One impact of a neutral 35 eV Ar atom on pristine Cu(111) (incident along the normal, on a line that passes 0.71 Å from Cu at the top and 1.90 Å from Cu at the top, slab at 0 K, at the moment of the greatest force on the projectile) was studied in RPBE on r2SCAN geometries (remark: not checked against measurements; one trajectory, not a mean), where its potential energy U, with U = 0 for the slab at rest and the projectile infinitely far away equals 19.47 eV.

Within r²SCAN, Cl_i in a-In-Ga-Zn-O (In:Ga:Zn = 3:2:1) (mean over sites, Fermi level at the conduction band minimum, against ½Cl2) (remark: a learned potential made the glass; not checked against measurements) is found to have an energy required to form the defect in charge state -1 of -0.49 eV.

an isolated Cu adatom on 2 ML of pseudomorphic Cu on Ru(0001) was studied in RPBE (remark: not checked against measurements; the added element's arrangement is assumed), where its adatom migration barrier for hopping in the most favorable direction equals 0.054 eV and its activation barrier for atomic exchange between the adatom and the surface layer equals 0.808 eV.

Within ωB97M-V//ωB97X-D3(BJ), the gas-phase protolysis SnCl4 + CH3OH → Sn(CH3O)Cl3 + HCl (remark: this method missed its lab check on activation energies; the saddle lies below the separated products) is found to have a 298 K activation enthalpy for the singlet channel measured from the separated-reactant asymptote of 46.8 kJ mol⁻¹.

Within r2SCAN + transition-state theory with a kT/h prefactor, a regular Si-O bond near the interface of SiO2 on Si0.75Ge0.25(001) strained to Si (0.6 Å into the Si0.75Ge0.25 from interface 1, total charge 0, reaction: Si-O + H2 → Si-H + H-O) (remark: one path at one site in one model; the reactants have a lower arrangement; not checked against measurements) is found to have a lg(k$_f$/s⁻¹), ZPE-corrected, at 125 °C of -16.7 and a lg(k$_f$/s⁻¹), ZPE-corrected, at 400 °C of -4.4.

An O atom (bonded to 1 In and 2 Ga; 2.76 Å from the defect) at interstitial H (charge +1; as a hydroxyl; nearest metals Ga at 2.4 Å, Ga at 2.5 Å, In at 2.5 Å, In at 2.6 Å and Zn at 3.3 Å) in amorphous InGaZnO$_4$ was studied in LAK on r2SCAN geometries (remark: such values missed their lab check; a learned potential made the glass), where its ¹⁷O quadrupolar coupling constant C_Q equals 3.69 MHz.

Within r2SCAN ΔSCF, an O atom (neighbours In at 2.15 Å (which has 5 O), In at 2.16 Å (4 O), In at 2.23 Å (5 O), In at 2.30 Å (7 O); 2.69 Å from the defect) at an O vacancy holding two H (charge 0; as two H on metals; the missing O was bonded to 4 In; nearest metals In at 2.1 Å, In at 2.4 Å, In at 2.7 Å, In at 2.8 Å and In at 3.5 Å) in amorphous In2O3 (remark: not checked against measurements; a learned potential made the glass; includes a lasting rearrangement of the glass) is found to have a XPS chemical shift ΔE$_b$ of the O 1s level relative to its mean in the defect-free film of 0.25 eV.

Within r²SCAN, interstitial Ir in monoclinic HfO2 (P21/c) (net spin 0 μB at charge +3 and 1 μB at charge +2) (remark: this method missed its lab check) is found to have an ε(3+/2+) − E$_v$ of 1.14 eV and an E$_c$ − ε(3+/2+) of 3.45 eV.

Within HSE06 on r2SCAN geometries, an H that isn't a hydroxyl's at interstitial H (charge 0; with a neutral H atom or a hole on O) in amorphous Ga$_2$O$_3$ (remark: not checked against measurements; a learned potential made the glass; such forms are almost never the stable ones; some sites aren't minima in HSE06; some sites ionize in HSE06) is found to have a mean ¹H A$_{iso}$ over 7 sites of 1093 MHz, a lowest ¹H A$_{iso}$ among 7 sites of 841 MHz, a maximum ¹H Fermi contact term among 7 sites of 1392 MHz, a 1σ spread in A$_{iso}$(¹H) across 7 sites of 247 MHz, an isotropic ¹H hyperfine coupling (mean over the 3 sites where it's bonded to 1 Ga) of 916 MHz and an isotropic ¹H hyperfine coupling (mean over the 3 sites where it's bonded to no metal) of 1354 MHz.

Within RPBE, Pt_5 cluster adsorbed on Co(0001) (lowest heaped or upright form) is found to have a r$_{min}$(Pt-Pt) within the cluster of 2.69 Å, a shortest interatomic distance to Co in the surface of 2.47 Å, a cluster charge by Bader (QTAIM) partitioning of -1.32 e, a net Hirshfeld spin moment of the cluster of 2.2 μ_B and a binding energy of the cluster to the surface, relative to the free cluster in the same frozen geometry (positive if bound) of 9.64 eV.

Within PBEsol, TiO$_2$ (α-PbO$_2$ prototype, 8 f.u.) with 2 Ga-for-Ti and 2 Ta-for-Ti substitutions (lowest arrangement found, stress-free) (remark: the same calculation in r2SCAN+rVV10 missed its lab check; these methods wrongly put other TiO2 phases below rutile; the α-PbO2-type cell's phonons weren't tested) is found to have an energy relative to rutile of -48.3 meV per formula unit.

the gas-phase dissociative ionization e⁻ + n-C4H10 → nBu⁺ (rearranged) + H + 2 e⁻ (parent molecule: butane) was studied in B2GP-PLYP-D3(BJ)//ωB97X-D3(BJ) (remark: this method's mean absolute error is over its lab check's limit), where its thermochemical reaction threshold ΔE(0 K) equals 11.24 eV.

SiH2Cl2 adsorbed on GaN(0001), with NH2 on three in four of the top Ga atoms and NH3 on the rest (coverage 0.95 per nm², intact) was studied in RPBE-D3//r2SCAN+rVV10 (remark: not checked against measurements; the slab has an unscreened polarization field), where its adsorption energy (negative if bound) equals -0.36 eV.

Within r²SCAN, an O atom (bonded to 4 In; 3.46 Å from the defect) at interstitial H (charge -1; as a hydroxyl; nearest metals Ga at 2.5 Å, Ga at 2.5 Å, In at 2.5 Å, In at 2.6 Å and In at 2.7 Å) in amorphous In-Ga oxide (In:Ga = 3:1) (remark: not checked against measurements; a learned potential made the glass; metals trap two of the electrons, and in HSE06 such forms are almost never as stable as charge +1; without the cell's charged background, about 0.2 eV higher per unit of positive charge; with the core hole its sign may differ) is found to have a ΔE$_B$(O 1s, initial state) with respect to the pristine-film O average of 0.22 eV and an initial-state O 1s core-level binding energy shift relative to the same atom in the defect-free structure of 0.10 eV.

solid W(C6H9)(C5H5)(CO)2 (C6H9 has SMILES C1=CCCC[CH-]1) (molecular crystal, space group P21/c, 4 formula units per primitive cell, hypothetical packing copied from the Cr analogue) was studied in r2SCAN-D4//rev-vdW-DF2 (remark: the same calculation in rev-vdW-DF2 missed its lab check on differences between like compounds), where its sublimation energy at 0 K without ZPE equals 103.8 kJ mol⁻¹, its sublimation enthalpy at 298 K, estimated as the static lattice energy magnitude minus 2RT equals 98.8 kJ mol⁻¹ and its D4 term of the sublimation energy excluding zero-point and thermal effects equals 60.9 kJ mol⁻¹.

Within r2SCAN+rVV10, one Al atom on free-standing monolayer 1H-WSe2 with two neighbouring empty Se columns (at the transition state for passing through) is found to have a perpendicular distance from the mid-plane of the sheet of 0.96 Å, an electrons lost by Al according to Bader charge analysis of 1.49 e, a Hirshfeld moment on Al of 0.05 μ_B, a total magnetic moment of 1 μ_B, a shortest Al-W distance of 2.47 Å and a shortest Al-Se distance of 2.49 Å.

Within ωB97X-D3(BJ), gaseous TeMe(NHMe)⁻ (doublet, anion of: methyl(methylamido)tellurium) (remark: the ion is at best metastable) is found to have a centre-to-ligand Te–C distance of 2.148 Å, a Te–N distance of 2.627 Å and a C–Te–N interatomic angle of 80 degrees.

the Σ13 (320)[001] symmetric tilt grain boundary in bcc Mo was studied in r²SCAN (remark: this method missed its lab check), where its γ$_{GB}$ equals 1.925 J/m2 and its interfacial excess volume per unit area equals 0.20 Å.

Within PBEsol, S substituting for Sc at the metastable form of the coincidence interface of Al3Sc(111) with N-terminated wurtzite AlN(000-1) (one solute atom per 1.16 nm², matched at 4:13 surface cells, rotated by 13.9°, AlN strained by 3.2% and 3.2%) (remark: not checked against measurements; an idealized interface, with no sites tried inside the AlN; the clean interface may be only metastable; the solute relaxes over 1 Å off that site) is found to have a lowest segregation energy, referenced to a substitutional site in bulk Al$_3$Sc (negative values favour segregation) of -3.13 eV.

the gas-phase dissociative ionization e⁻ + PdCp(allyl) → Pd(allyl) + Cp⁺ + 2 e⁻ was studied in PBE0-D3(BJ)//ωB97X-D3(BJ) (remark: not checked against measurements), where its thermochemical reaction threshold ΔE(0 K) equals 11.35 eV.

the gas-phase oxidative addition CoCp(CO) + CH3CH2I → Co(C2H5)CpI(CO) was studied in ωB97M-V//ωB97X-D3(BJ) (remark: this method missed its lab check on transition metals' reaction enthalpies), where its enthalpy of reaction at 298 K equals -71.6 kJ mol⁻¹, its reaction Gibbs energy Δ$_r$G at 100 °C and 1 bar equals 3.0 kJ mol⁻¹, its reaction Gibbs energy Δ$_r$G at 200 °C and 1 bar equals 23.2 kJ mol⁻¹, its reaction Gibbs energy Δ$_r$G at 300 °C and 1 bar equals 43.2 kJ mol⁻¹ and its reaction Gibbs energy Δ$_r$G at 400 °C and 1 bar equals 63.1 kJ mol⁻¹.

Within r²SCAN, C migration by the interstitial mechanism in wurtzite AlN (P63mc) (path: the lowest for long-range travel within one plane, charge +2) (remark: not checked against measurements) is found to have a diffusion energy barrier of 1.40 eV.

The reaction SiH3(NSi2H6) → SiH2(NSi2H6)* + H* at a full inhibitor layer of aniline (bound by aniline → C6H6N* + ½ H2; 2.0 per nm²) on bare W(110) (1.48 nm² cell) was studied in optB88-vdW//r2SCAN+rVV10 (remark: not checked against measurements; other bonds change too), where its reaction energy with the products still adsorbed, referenced to the separated reactants equals -3.47 eV.

Within CCSD(T)//PBE0-D3(BJ), the gas-phase reaction ReF6 + NH3 → ReF5(NH2) + HF (remark: not checked against measurements; spin-orbit coupling is treated only roughly) is found to have a reaction enthalpy at 298 K of -36.4 kJ mol⁻¹.

Within HSE06 on r2SCAN geometries, an O atom (bonded to 3 Ga and 1 Zn; 2.29 Å from the defect) at an O vacancy holding one H (charge -1; as H on metal; the missing O was bonded to 3 Ga; nearest metals Ga at 1.8 Å, Ga at 2.0 Å, Ga at 2.3 Å, In at 2.8 Å and Ga at 2.9 Å) in amorphous In-Ga-Zn-O (In:Ga:Zn = 1:4:1) (remark: such values missed their lab check; a learned potential made the glass; metals trap two of the electrons, and in HSE06 such forms are almost never as stable as charge +1; includes a lasting rearrangement of the glass) is found to have a ¹⁷O quadrupolar coupling constant C_Q of 4.36 MHz.

orthorhombic strontium stannate (No. 62) was studied in LDA (remark: this method missed its lab check), where its theoretical electronic band gap equals 2.27 eV. Measurements on it find a band gap of 3.9 eV (powder, 295 K, UV-Vis-NIR reflectance).

gaseous TiCpF (name: (cyclopentadienyl)fluorotitanium) was studied in binary-encounter-Bethe (BEB) theory on Hartree-Fock orbitals with an ωB97M-V threshold (remark: not checked against measurements; Hartree-Fock's electronic state may differ from DFT's), where its electron-impact total ionization cross section (TICS) at 8 eV equals 0.141 Å², its electron-impact total ionization cross section (TICS) at 10 eV equals 0.507 Å², its electron-impact total ionization cross section (TICS) at 12 eV equals 1.33 Å², its electron-impact total ionization cross section (TICS) at 15 eV equals 2.49 Å², its electron-impact total ionization cross section (TICS) at 20 eV equals 5.31 Å² and its electron-impact total ionization cross section (TICS) at 30 eV equals 9.71 Å².

The As–H complex ($\mathrm{As_{Si}}$–$\mathrm{H_{i}}$) in alpha-quartz silica (No. 154) (charge -1, spin 1/2, about C1 symmetry, nucleus: Si with 4 O at 1.60 to 1.63 Å, 3.04 Å from the atom with the most spin) was studied in DD-PBE0 on HSE06 geometries (remark: this charge is never the stable one), where its integrated spin magnetization in the atom's Voronoi volume equals 0.001 electrons.

monoclinic (P21/c) HfO2 with Ga on 12.5% of the cation sites and Ta on 12.5% of the cation sites (stress-free, one quasi-random Hf24Ga4Ta4O64 cell) was studied in HSE06, where its mean static dielectric constant at fixed strain equals 18.7, its lowest eigenvalue of the clamped static dielectric tensor equals 16.0, its intermediate principal clamped static permittivity ε^S equals 19.2 and its highest principal static relative permittivity at constant strain equals 21.0.

Within PBEsol on r2SCAN geometries, interstitial Li in amorphous Ta$_4$N$_5$ (relaxed from the largest voids, mean over sites) (remark: the same calculation in r2SCAN missed its lab check; a learned potential made the glass; the glass settled further at some sites; single hops understate the barrier to diffusion) is found to have a minimum migration energy for one hop of 1.11 eV and a solution energy at the saddle point of the lowest-barrier hop, relative to bulk Li of -0.07 eV.

Within CCSD(T)//ωB97X-D3(BJ), the gas-phase dissociative electron attachment e⁻ + CoOI → CoI⁻ + O (remark: not checked against measurements; a ground state's spin is unsure) is found to have a thermochemical reaction threshold ΔE(0 K) of 2.86 eV.

the aqueous oxidation of the Si-H bond of Si(OSiH3)2(SiH3)-H (a cluster model of silicon's native oxide) by HO2⁻ (3 further explicit waters, etchant at 1 mol/L, multistep oxidation) was studied in ωB97M-V/SMD//B3LYP-D4 (remark: this method missed its lab check; the change with temperature is unreliable), where its overall free-energy barrier ΔG‡ (80 °C, largest climb from the reactants or any earlier minimum) equals 59.5 kJ mol⁻¹ and its base-10 logarithm of the per-bond Eyring rate in s⁻¹ at 80 °C and an etchant concentration of 1 mol L⁻¹ equals 4.1.